{"compound": "C28H12F4N4O2S2", "space_group": "P-1", "system": "under 4 GPa pressure", "method": "r²SCAN+D3(BJ)", "lattice parameter a [angstrom]": 6.367, "b-axis lattice constant [angstrom]": 7.481, "c [angstrom]": 11.19, "density ρ [g cm⁻³]": 1.978, "avg. NN distance rNN [angstrom]": 1.234, "minimum first-shell coordination distance d_min of N [angstrom]": 1.156, "lab value": "C28H12F4N4O2S2 (P-1): a = 7.971, b = 11.72, c = 7.066 Å (single crystal, 298 K, single-crystal X-ray diffraction, on the paper's own axes)"}